First-principles data

crystal & symmetry & case & method & remark & result & experiment \\
\hline
h-ScN & P63/mmc & - & HSE & - & theoretical smallest direct gap 2.312 eV & ScN (rock-salt, Fm-3m): smallest direct gap = 2.1 eV \\
CsCl-type TiRu & - & - & MS2 & - & density of states within about 0.2 eV of the Fermi level 0.237 states/eV per atom; mean Fermi velocity 6.636 10⁵ m/s & - \\
Ba3ZrTi2O9 & P4mm & -1% uniaxial strain along [001] & GGA-PBEsol & - & volume 13.3 Å³ per atom & - \\
SnO2 & Fd-3m & - & HSE06@PBE & - & theoretical band gap 3.50 eV & SnO2 (rutile, P42/mnm): band gap = 3.7 eV \\
monoclinic InGaAsSb & #6 & strained +1.5% in shear between [100] and [010] & PET-OMAD-S (machine-learned potential) & - & energy relative to the unstrained cell 0.530 meV/atom; shear stress 0.401 GPa & - \\
tetragonal calcium manganese oxide (CaMnO2) & #141 & - & LDA (VWN) & - & theoretical smallest direct gap 1.169 eV & - \\
Y2MnCoPb2 & P-4m2 & - & GGA-PBEsol & - & magnetic moment 0.71 μB per atom & - \\
triclinic Ag2CdGeSe4 & #1 & - & PET-OMat-S (machine-learned potential) & - & bulk modulus 46 GPa & - \\
α-LiSiNO & - & ε = -3.6% along [010], all other strain components zero & vdW-DF-C09 & - & hole mass (harmonic mean over directions) 2.093 m_e; energy relative to the unstrained cell 7.300 meV/atom; uniaxial stress, positive in tension -6.581 GPa & - \\
orthorhombic In3Sn intermetallic & #65 & - & PET-OMAD-S (machine-learned potential) & doubtful: it relaxed to a cell whose proportions differ from the given one's by over 8% & lowest optical phonon at the zone centre (negative if imaginary) 35.21 cm⁻¹ & - \\
monoclinic tungsten arsenide (WAs2) & #12 & in the unit cell of NbAs2 & GGA-PBEsol & - & density of states within about 0.2 eV of the Fermi level 0.474 states/eV per atom & - \\
GaAlSb2 & P3m1 & - & PET-OMat-S (machine-learned potential) & - & volume 30.1 Å³ per atom & - \\
Zr3TiN4 & R-3m & -3% biaxial strain in the (0001) plane, other dimensions held & GGA-PBEsol & - & density of states within about 0.2 eV of the Fermi level 0.304 states/eV per atom; energy relative to the unstrained cell 42.08 meV/atom; mean in-plane stress, positive in tension -21.45 GPa & - \\
tetragonal strontium hafnium zirconium oxide (Sr2HfZrO6) & #87 & biaxially strained by -1.5% in the (001) plane & GGA-PBE & - & electron effective mass 0.70 electron masses & - \\
fluorite-type Al2Cu & - & - & GGA-PBEsol & - & density of states within about 0.2 eV of the Fermi level 0.276 states/eV per atom; mean Fermi velocity 11.50 10⁵ m/s; shear modulus (Hill average) 59.01 GPa; Young's modulus (Hill average) 148.4 GPa; elastic constant C11 169.3 GPa; elastic constant C12 68.32 GPa & Al2Cu (I4/mcm): shear modulus = 41.4 GPa (4.2 K, ultrasonic pulse-echo); Al2Cu (theta phase, I4/mcm): Young's modulus = 109.9 GPa (4.2 K, pulse-echo-overlap ultrasound) \\
rhombohedral NiAg intermetallic & #166 & - & MACE-MPA-0 (machine-learned potential) & - & bulk modulus 123 GPa & - \\
trigonal WSnS3Se & #156 & - & r²SCAN & - & density of states within about 0.2 eV of the Fermi level 0.200 states/eV per atom & - \\
tetragonal sodium vanadium oxide (Na3VO4) & #121 & - & HSE & - & theoretical band gap 5.45 eV & - \\
rhombohedral lithium gold tantalum oxide (LiAuTa2O6) & #146 & - & SevenNet-l3i5 (machine-learned potential) & - & formation energy -2.19 eV per atom & - \\
rhombohedral cadmium tin antimonide (CdSnSb2) & #160 & - & GGA-PBEsol & - & theoretical band gap 0.00 eV & - \\
hafnium zirconium tin selenide (HfZrSn2Se8) & - & 2D sheet, uniaxial strain of -2.4% in the sheet plane, transverse to the shortest primitive vector & HSE03 & doubtful: the step to a band edge, which was taken from another method's bands, may not hold here & work function 6.12 eV & - \\
tetragonal barium zirconium tin oxide (Ba2ZrSnO6) & #123 & biaxially strained by +1.2% in the (001) plane & LDA & - & electron effective mass 0.31 electron masses & - \\
NaGa4 & I4/mmm & - & GGA-PBEsol & - & lattice constant a 4.201 Å; density 5.050 g/cm³; mean distance to the nearest neighbour 2.687 Å; shortest distance from Na to its first shell of neighbours 3.220 Å & a = 4.23, c = 11.272 Å (diffraction) \\
Ba2CeZrO6 & P4/mmm & +2.4% uniaxial strain along [110] & LAK & - & theoretical band gap 2.64 eV & - \\
orthorhombic zirconium titanium oxide (ZrTiO4) & #65 & - & GGA-PBE & - & hole mass (harmonic mean over directions) 2.116 m_e & - \\
cubic vanadium oxide (VO2) & #225 & - & LDA+U & doubtful: it includes the strain energy of another functional's geometry & energy relative to the I4/m structure 162.1 meV/atom & - \\
rhombohedral manganese cobalt titanium oxide (MnCo2TiO6) & #146 & - & PET-OMat-S (machine-learned potential) & - & lowest optical phonon at the zone centre (negative if imaginary) 145.7 cm⁻¹ & - \\
cubic TlO4Cl & #216 & - & r²SCAN & - & electron effective mass 0.78 electron masses & - \\
trigonal Pb2GeSe3 & #164 & biaxially strained by -0.5% in the (10-10) plane & MACE-MPA-0 (machine-learned potential) & - & volume 27.4 Å³ per atom & - \\
EuAuAs2 & Cmce & - & PBE+U & - & formation energy -0.54 eV per atom & - \\
tetragonal MgZnSi2As4 & #82 & uniaxial strain ε = -3.6% along [110] & r2SCAN+rVV10 & - & hole mass (harmonic mean over directions) 0.246 m_e & - \\
trigonal zirconium titanium nitride (ZrTiN2) & #164 & - & SevenNet-l3i5 (machine-learned potential) & - & formation energy -1.39 eV per atom & - \\